First-principles data

La₂NiRh [P2₁/m] by r2SCAN -> V/N 23.2 Å3/atom
C₁₃H₇Cl₃O₃ [P-1] by r2SCAN+rVV10 -> V/N 11.4 Å3/atom
CeScSe3 [Cmcm] by r2SCAN -> V/N 24.9 Å3/atom
LiTlCeSe3 [P21/m] by r2SCAN+rVV10 -> V/N 27.9 Å3/atom
TiNi₄Ga [C2/m] by r2SCAN -> V/N 11.7 Å3/atom
Li₅Fe₅Si₇O₂₄ [P1] by r2SCAN+U -> V/N 13.7 Å3/atom
Tl3Bi2InSe6 [C2/m] by r2SCAN+rVV10 -> V/N 28.6 Å3/atom
Pt2BrCl [R3m] by r2SCAN+rVV10 -> V/N 20.8 Å3/atom
Ba₃GaAs₃ [Pnma] by r2SCAN+rVV10 -> V/N 31.9 Å3/atom
KPbVO₄ [Pnma] by r2SCAN -> V/N 16.1 Å3/atom
Sr₄PdBi₈ [Pmm2] by r2SCAN+rVV10 -> V/N 31.9 Å3/atom
Ni₃PdTe₈ [C2/m] by r2SCAN+rVV10 -> V/N 24.4 Å3/atom
Y₈SbTe₄Se₃ [R-3m] by r2SCAN+rVV10 -> V/N 27.1 Å3/atom
Mg₃Ag₄Al₄ [Immm] by r2SCAN -> V/N 18.9 Å3/atom
C14H16N2O8Zn [P-1] by r2SCAN+rVV10 -> V/N 8.6 Å3/atom [experiment: volume = 9.07 Å³/atom (223 K, diffraction)]
Ra₂CrTaO₆ [Fm-3m] by r2SCAN+U -> V/N 13.6 Å3/atom
Tl₂UCl₆ [P2₁/c] by r2SCAN+U -> V/N 33.2 Å3/atom
Cs₂CrRhS₄ [C2/c] by r2SCAN+rVV10 -> V/N 27.6 Å3/atom
U₂Co₃Al [P6₃/mmc] by r2SCAN -> V/N 14.6 Å3/atom
TiMnRhPt [F-43m] by r2SCAN -> V/N 14.9 Å3/atom
Na₄Mn₃US₈ [R-3m] by r2SCAN -> V/N 20.1 Å3/atom
Sc₃Ni₄ [R-3] by r2SCAN -> V/N 14.9 Å3/atom
B27 FeB by r2SCAN -> V/N 8.1 Å3/atom [experiment: volume = 8.23 Å³/atom (300 K, diffraction)]
Pd₂O₃ [C2/m] by r2SCAN -> V/N 11.3 Å3/atom